At the PBE+D4 level, Ga4Al4P5As3 (No. 8) shows a hole mass (harmonic mean over directions) of 0.228 m_e. At the MACE-MPA-0 (machine-learned potential) level, Ta2LuAlO8 (No. 3) shows a lowest optical phonon at the zone centre (negative if imaginary) of 84.63 cm⁻¹. At the GGA-PBE level, NiSi2 (nickel disilicide) (No. 225) (pressure: 8 GPa) shows a volume of 12.8 Å³ per atom. In experiments on NiSi2 (Fm-3m) at ambient pressure, the volume is 13.17 Å³/atom (diffraction). At the RPBE level, NaLiSb2F12 (R-3m) (-0.8% biaxial strain in the (10-10) plane) shows a mean electron effective mass of 1.15 electron masses. At the SCAN level, TaIr2Ag (Fm-3m) shows a mean Fermi velocity of 4.258 10⁵ m/s. According to GGA-PBE, NbSi2 (I4/mmm) (on the lattice of MoSi2) has a mean distance to the nearest neighbour of 2.610 Å and a mean distance from the Nb site to its 10 nearest neighbours of 2.629 Å. At the GGA-PBEsol level, Ni3Pt2CoSi6 (No. 99) (+1% biaxial strain parallel to (001)) shows a strain normal to the (001) plane of -0.602 %. According to SevenNet-l3i5 (machine-learned potential), ZnMgSiO4 (No. 24) has a lowest optical phonon at the zone centre (negative if imaginary) of 95.99 cm⁻¹. At the GGA-PBEsol level, Zn3Mg2S5 (No. 160) shows a lattice constant a of 3.863 Å, a lattice constant c of 47.58 Å, a density of 3.282 g/cm³, a mean distance to the nearest neighbour of 2.349 Å, a shortest distance from Mg to its first shell of neighbours of 2.398 Å and a longest distance from Mg to its first shell of neighbours of 2.450 Å. At the AM05 level, Ru2WTi (No. 123) shows a volume of 14.2 Å³ per atom. At the GGA-PBE level, B2 MgAu (uniaxial [001] strain of +3.6%) shows a density of states within about 0.2 eV of the Fermi level of 0.287 states/eV per atom, a mean Fermi velocity of 13.36 10⁵ m/s and a uniaxial stress, positive in tension of 1.455 GPa. At the GGA-PBE level, Zn6Cd2SeS5Te2 (No. 35) (+1% biaxial strain parallel to (001)) shows a mean electron effective mass of 0.11 electron masses. According to GGA-PBE, Cd2RhMn (No. 225) has a lattice constant a of 6.502 Å, a density of 9.245 g/cm³ and a mean distance to the nearest neighbour of 2.816 Å. According to DFT-LDA, VTi3O8 (No. 115) has a net magnetic moment of 0.08 μB per atom. According to DFT-LDA, CrTe2 (Pa-3) (remark: doubtful: it includes the strain energy of another functional's geometry) has an energy relative to the octahedral (1T) structure of 35.75 meV/atom. At the CHGNet 0.3.0 (machine-learned potential) level, NiPd (No. 166) ((0001)-plane biaxial strain: +1.5%, cell clamped out of plane) shows an energy relative to the unstrained cell of 6.890 meV/atom and a mean in-plane stress, positive in tension of 5.047 GPa. According to GGA-PBEsol, zinc-blende SiGe has a formation energy of 0.01 eV per atom. At the GFN1-xTB (tight binding) level, Ti3HfO8 (No. 12) (+2% biaxial strain parallel to (100)) shows a volume of 9.9 Å³ per atom. At the GGA-PBEsol level, Ga2InNAs2 (No. 156) shows a formation energy of -0.05 eV per atom. At the GGA-PBEsol level, HgAgBr2 (R3m) shows a formation energy of -0.24 eV per atom. At the GGA-PBEsol level, InSi2NbO8 (I-4m2) (on the lattice of InSi2VO8) shows a mean distance to the nearest neighbour of 1.689 Å and a mean distance from the Nb site to its 8 nearest neighbours of 2.085 Å. At the mBJ level, antiferrodistortive strontium titanate shows a calculated band gap of 3.07 eV. When SrTiO3 (I4/mcm) is measured, the band gap is 3.26 eV (perovskite, single crystal, 3 K, optical absorption). At the HSE level, TiZr2HfO8 (No. 25) shows a calculated smallest direct gap of 3.781 eV. At the bond-order (force field) level, ZnCd5Te6 (No. 156) (+2.25% biaxial strain parallel to (11-20)) shows an energy relative to the unstrained cell of 6.888 meV/atom and a mean in-plane stress, positive in tension of 1.478 GPa.